DFT results

OFR2 predicts that cubic CsNa₂As (Fm3̄m, No. 225) has a volume of 28 Å³ per atom.

GAM gives full-Heusler TiRu₂Ga a volume of 14 Å³ per atom.

PBEsol predicts that rhombohedral Nb₇Ni (R3̄m, No. 166) (uniaxial strain ∥ [112̄0]: -1%) has a volume of 17 Å³ per atom.

HSE06 predicts that rhombohedral KTaF₆ (R3̄m, No. 166) has a volume of 18 Å³ per atom.

PBEsol gives trigonal ordered In₀.₂₅Al₀.₇₅Sb₀.₇₅As₀.₂₅ (P3m1, No. 156) a volume of 29 Å³ per atom.

Stillinger-Weber (force field) predicts that monoclinic ordered Hg₀.₆Zn₀.₄Se (Cm, No. 8) has a volume of 26 Å³ per atom.

LDA predicts that tetragonal ordered Ge₀.₅Sn₀.₅Te (P4/mmm, No. 123) has a volume of 29 Å³ per atom.

In experiments on unstrained C5FeO5 (C2/c), the volume is 16.01 Å³/atom (diffraction). r²SCAN+rVV10 predicts that monoclinic C₅FeO₅ (C2/c, No. 15) (biaxial ε∥ = +2.4%, (100) plane) has a volume of 15 Å³ per atom.

r2SCAN predicts that orthorhombic HfCoSi (Pnma, No. 62) (biaxial ε∥ = +2%, (010) plane) has a volume of 14 Å³ per atom.

When MoTe2 (P63/mmc) is measured, the volume is 24.96 Å³/atom (diffraction). rev-vdW-DF2 gives MoTe2 (P63mc) a volume of 25 Å³ per atom.

r2SCAN gives tetragonal LaGa₆Al (P4/mmm, No. 123) (uniaxial strain ∥ [110]: +2%) a volume of 20 Å³ per atom.

HSE06 gives Ba2CoAuN2 (Pmmm) a volume of 21 Å³ per atom.